compound  expt.  method  bulk modulus K [GPa]
aragonite-type SrCO$_3$  bulk modulus 64 GPa (Brillouin scattering)  revTPSS  59